DFT results

In3Se2 [R-3m] | r2SCAN meta-GGA | lattice constant a: 4.112 Å | lattice constant c: 27.63 Å | density: 6.186 g/cm³ | mean distance to the nearest neighbour: 2.886 Å
PdPtCu₂O₄ [P2/m, monoclinic], uniaxial strain ε = -2% along [001] | r2SCAN meta-GGA | lattice constant a: 5.168 Å | lattice constant b: 2.890 Å | lattice constant c: 6.097 Å | density: 9.224 g/cm³ | mean distance to the nearest neighbour: 1.933 Å | shortest distance from Pt to its first shell of neighbours: 1.918 Å
WMoO6, sheet | r2SCAN meta-GGA | lattice constant a: 3.708 Å | lattice constant b: 3.821 Å | mean distance to the nearest neighbour: 1.776 Å | height between the outermost atoms: 6.346 Å | shortest distance from O to its first shell of neighbours: 1.669 Å | longest distance from O to its first shell of neighbours: 2.023 Å
CoNi5 [P4/mmm] | DFT (PBEsol) | lattice constant a: 2.442 Å | lattice constant c: 10.44 Å | density: 9.396 g/cm³ | mean distance to the nearest neighbour: 2.442 Å | shortest distance from Co to its first shell of neighbours: 2.442 Å | longest distance from Co to its first shell of neighbours: 2.444 Å
LaIrCoO₆ [P312, trigonal], P = 4 GPa | DFT (PBEsol) | lattice constant a: 5.019 Å | lattice constant c: 5.039 Å | density: 7.341 g/cm³ | mean distance to the nearest neighbour: 1.924 Å | shortest distance from Ir to its first shell of neighbours: 1.937 Å | longest distance from Ir to its first shell of neighbours: 1.937 Å
C22F14 [C2/m], at 4 GPa | HSE06+D3 | lattice constant a: 8.557 Å | lattice constant b: 7.336 Å | lattice constant c: 12.57 Å | density: 2.294 g/cm³ | mean distance to the nearest neighbour: 1.321 Å | shortest distance from C to its first shell of neighbours: 1.201 Å [experiment: C22F14 (C2/m): a = 8.956, b = 7.671, c = 13.26 Å (X-ray diffraction, on the paper's own axes)]
EuNi10Ga3 [Fmm2] | PBE+U | lattice constant a: 11.31 Å | lattice constant b: 11.38 Å | lattice constant c: 11.54 Å
Ba₂ScBiSn₂O₉ [Cmmm, orthorhombic] | r2SCAN meta-GGA | lattice constant a: 5.822 Å | lattice constant b: 17.37 Å | lattice constant c: 4.117 Å | density: 7.257 g/cm³ | mean distance to the nearest neighbour: 2.191 Å
CdHg₃MgTe₅ [R3m, rhombohedral], P = 1.5 GPa | HSE06 hybrid DFT | lattice constant a: 4.580 Å | lattice constant c: 55.86 Å | density: 6.757 g/cm³ | mean distance to the nearest neighbour: 2.795 Å | shortest distance from Hg to its first shell of neighbours: 2.805 Å | longest distance from Hg to its first shell of neighbours: 2.815 Å
Ge₃Bi₂Te₆ [R3m, rhombohedral], P = 2 GPa | r²SCAN+rVV10 | lattice constant a: 4.189 Å | lattice constant c: 62.85 Å | density: 7.310 g/cm³ | mean distance to the nearest neighbour: 2.915 Å | shortest distance from Ge to its first shell of neighbours: 2.786 Å | longest distance from Ge to its first shell of neighbours: 2.799 Å [experiment: Ge3Bi2Te6 (R3m) at ambient pressure: density 7.15 g/cm³ (directly measured density); Ge3Bi2Te6 (R3m) at ambient pressure: a = 4.273 Å (powder X-ray diffraction)]
InSnSb [P6₃mc, hexagonal] | r2SCAN meta-GGA | lattice constant a: 4.294 Å | lattice constant c: 11.18 Å | density: 6.607 g/cm³ | mean distance to the nearest neighbour: 3.042 Å
ZrMoS₂Te₂ [P-6m2, hexagonal] | r²SCAN+rVV10 | lattice constant a: 3.557 Å | lattice constant c: 13.16 Å | density: 5.831 g/cm³ | mean distance to the nearest neighbour: 2.655 Å
W3FeS4 [P-1] | r2SCAN meta-GGA | lattice constant a: 6.495 Å | lattice constant b: 6.523 Å | lattice constant c: 6.530 Å | density: 8.958 g/cm³ | mean distance to the nearest neighbour: 2.411 Å
Ga₃NAs₂ [I-4m2, tetragonal] | r2SCAN meta-GGA | lattice constant a: 3.755 Å | lattice constant c: 15.67 Å | density: 5.606 g/cm³ | mean distance to the nearest neighbour: 2.248 Å | shortest distance from As to its first shell of neighbours: 2.389 Å | longest distance from As to its first shell of neighbours: 2.395 Å
YSc₂In₃N₆ [Cm, monoclinic] | DFT (PBEsol) | lattice constant a: 16.97 Å | lattice constant b: 3.282 Å | lattice constant c: 5.654 Å | density: 6.763 g/cm³ | mean distance to the nearest neighbour: 2.283 Å | β of the conventional cell: 108.7 °
NiSeTe [P213], at 2.5 GPa | r2SCAN meta-GGA | lattice constant a: 6.104 Å | density: 7.747 g/cm³ | change in volume: -2.913 % [experiment: NiSeTe (kitkaite, P-3m1) at ambient pressure: density 7.19 g/cm³ (from lattice constants, X-ray)]
H₆VO₃F₃ [R3m, rhombohedral], P = 6 GPa | DFT (PBEsol) | lattice constant a: 7.058 Å | lattice constant c: 7.145 Å | density: 2.618 g/cm³ | mean distance to the nearest neighbour: 1.189 Å | shortest distance from H to its first shell of neighbours: 1.010 Å | longest distance from H to its first shell of neighbours: 1.010 Å
higher manganese silicide Mn₄Si₇, uniaxial strain ε = +0.8% along [001] | r2SCAN meta-GGA | lattice constant a: 5.448 Å | lattice constant c: 17.28 Å | density: 5.391 g/cm³ | mean distance to the nearest neighbour: 2.293 Å | shortest distance from Si to its first shell of neighbours: 2.268 Å | longest distance from Si to its first shell of neighbours: 2.873 Å [experiment: unstrained Mn4Si7 (P-4c2): a = 5.532 Å (298 K); unstrained Mn4Si7 (tetragonal Mn4Si7 type, P-4c2): density 5.186 g/cm³]
NbAs₂ [C2/m, monoclinic], +1.2% equibiaxial strain in (001) | r2SCAN meta-GGA | lattice constant a: 9.483 Å | lattice constant b: 3.456 Å | lattice constant c: 7.827 Å | density: 7.262 g/cm³ | mean distance to the nearest neighbour: 2.626 Å | shortest distance from Nb to its first shell of neighbours: 2.676 Å [experiment: NbAs2 (C2/m): a = 9.356, b = 3.383, c = 7.797 Å (powder X-ray diffraction, on the paper's own axes); unstrained NbAs2 (monoclinic, C2/m): density 7.41 g/cm³]
In₄C₃ [R-3m, rhombohedral] | r2SCAN meta-GGA | lattice constant a: 3.748 Å | lattice constant c: 29.34 Å | density: 6.913 g/cm³ | mean distance to the nearest neighbour: 2.235 Å | shortest distance from C to its first shell of neighbours: 2.190 Å | longest distance from C to its first shell of neighbours: 2.453 Å
Ni₅Si [Cmmm, orthorhombic], +0.8% equibiaxial strain in (001) | DFT (PBEsol) | lattice constant a: 3.530 Å | lattice constant b: 10.32 Å | lattice constant c: 3.444 Å | density: 8.514 g/cm³ | mean distance to the nearest neighbour: 2.421 Å | shortest distance from Si to its first shell of neighbours: 2.425 Å
Mn3CoFe6Ni6 [I4mm], -1.5% uniaxial strain along [001] | DFT (PBEsol) | lattice constant a: 4.892 Å | lattice constant c: 14.52 Å | density: 8.706 g/cm³ | mean distance to the nearest neighbour: 2.445 Å | shortest distance from Mn to its first shell of neighbours: 2.446 Å | longest distance from Mn to its first shell of neighbours: 2.581 Å
Pb₄SnS₃Se₂ [I4/mmm, tetragonal], uniaxial strain ε = +1% along [110] | HSE06 hybrid DFT | lattice constant a: 4.278 Å | lattice constant c: 30.08 Å | density: 7.248 g/cm³ | mean distance to the nearest neighbour: 2.949 Å | shortest distance from Sn to its first shell of neighbours: 2.969 Å | longest distance from Sn to its first shell of neighbours: 3.042 Å
SnS₂ [R-3m, rhombohedral] | r²SCAN+D3(BJ) | lattice constant a: 3.659 Å | lattice constant c: 53.49 Å | density: 4.407 g/cm³ | mean distance to the nearest neighbour: 2.569 Å | shortest distance from Sn to its first shell of neighbours: 2.568 Å | longest distance from Sn to its first shell of neighbours: 2.569 Å [experiment: a = 3.64, c = 53 Å (rhombohedral R-3m); SnS2 (berndtite, P-3m1): density 4.5 g/cm³ (synthetic)]